Simulation summary

Formula; Space group; System; Functional; Remark; Atomic volume [Å3/atom]; observed
Zn3As2S2Cl8; C2/m, monoclinic; pressurized to 1 GPa; SevenNet-l3i5 (machine-learned potential); -; 23; -
PtCuAl2; P4mm; -; BLYP; -; 16; -
Au5Sb; R32; -1.6% biaxial strain in the (0001) plane; PET-OMat-S (machine-learned potential); -; 19; -
WMo3S6Se2; P3m1, trigonal; (0001) in-plane biaxial strain of +4.5%; PET-OMat-S+D3(BJ) (machine-learned potential); -; 19; -
WVC2; Pmm2; -1.5% biaxial strain in the (100) plane; vdW-DF-C09; -; 10; -
tin hydride SnH; P4_2/mmc, tetragonal; -; PBE; -; 17; -
rock-salt YAs; Fm-3m; -; PBE+SOC; -; 25; volume 24.21 Å³/atom (diffraction)
Ge3S2Te; P-3m1, trigonal; -; PBE; -; 22; -
LaSi2NbO8; I-4m2, tetragonal; (001) in-plane biaxial strain of +2.25%; PET-OMat-S (machine-learned potential); -; 13; -
barium zirconium titanium oxide Ba2ZrTiO6; P4mm, tetragonal; (001) in-plane biaxial strain of -1%; rigid-ion Morse (force field); doubtful; 14; -
ZrTiO4; I-4m2; -1% biaxial strain in the (001) plane; LDA; -; 12; -
Co2PtAl; Pmmm; +1.6% biaxial strain in the (100) plane; MACE-MPA-0 (machine-learned potential); -; 13; -